Computed values

N12 predicts that the (10-10) surface plane of Au5Y3 (P-62m, No. 189) (18.9 Å thick film) has a density of states within about 0.2 eV of the Fermi level of 0.713 states/eV per atom.
DFT-HSE06 gives a V_C^0 center (next to 1 Si and 3 Ti) in TiWSi3C5 (P3m1, No. 156) (40-atom simulation cell) a density of states within about 0.4 eV of the Fermi level of 0.236 states/eV per atom.
DFT-HSE06 predicts that a Ba_i^0 center in Ag3Ba5 (Fmmm, No. 69) (Ba-rich environment, 32 atoms per supercell) (remark: doubtful: it includes the strain energy of another functional's geometry) has a formation energy of 1.95 eV.
AM05 predicts that NiTiHf (Pnma, No. 62) has a density of states within about 0.4 eV of the Fermi level of 1.007 states/eV per atom.
DFT-r2SCAN gives the (001) surface of HfAs (Cmcm) (10.9 Å film) a surface energy of 1.88 J/m².
DFT-r2SCAN gives Bi2ZnSrBa (Cmc21, No. 36) a computed band gap of 0.29 eV.
DFT-HSE06 gives a V_Br^0 center (site 1 of 2) in InSr2NaBr6 (R3, No. 146) (30-atom simulation cell) a computed widest gap near the Fermi level of 2.467 eV, a computed gap between filled and empty levels of 1.223 eV, a net spin moment of the cell of 1 μB and a largest spin moment on one atom of 0.165 μB.
DFT-PBEsol predicts that NaAgGa2Se4 (I-4) (remark: doubtful: the cell and its end members may not have kept one structure) has an energy of mixing from AgGaSe2 and NaGaSe2 in the I-42d structure of 17.98 meV/atom.
When undoped PdBaI4O12 (P1) is measured, the band gap is 1.97 eV (UV-vis diffuse reflectance). DFT-PBEsol gives a V_O^0 center (site 9 of 12) in PdBaI4O12 (P1, No. 1) (36-atom simulation cell) a computed widest gap near the Fermi level of 1.604 eV and a computed gap between filled and empty levels of 1.604 eV.
SOGGA predicts that the (11-20) surface of InAl4P3Sb2 (R3m) (8.2 Å film) has an electron affinity of 4.18 eV.
HSE12 gives Al3NiRu4Ge2 (C2/m, No. 12) a computed band gap of 0.00 eV.
DFT-PBEsol predicts that FeCuCa2O3Se (P4/nmm, No. 129) has a net magnetic moment of 0.52 μB per atom.
optB86b-vdW gives a Ge_Nb center in IrNb3 (Pm-3n, No. 223) (on 1 of 24 sublattice sites) (remark: doubtful: it includes the strain energy of another functional's geometry) a substitution energy of 0.26 eV.
Experimentally, Al4SrO7 (C2/c) has an optical gap of 5.11 eV (powder, doped with 15% Dy3+, combustion synthesis, UV absorption). DFT-PBEsol gives a P_Al center (site 2 of 2) in Al4SrO7 (C2/c, No. 15) (on 1 of 16 sublattice sites) a computed widest gap near the Fermi level of 2.667 eV and a computed gap between filled and empty levels of 2.667 eV.
DFT-PBEsol predicts that the (100) surface plane of Co2CaB2N (I4/mmm, No. 139) (5.1 Å thick film) has a work function of 4.06 eV.
In experiments on undoped RuAl2 (Fddd), the band gap is 0.3 eV (polycrystal, 95% dense, Arrhenius fit of resistivity above 500 K). DFT-HSE06 predicts that Na substituting for Al in RuAl2 (Fddd) (3.12% Na) has a computed widest gap near the Fermi level of 0.430 eV and a computed gap between filled and empty levels of 0.000 eV.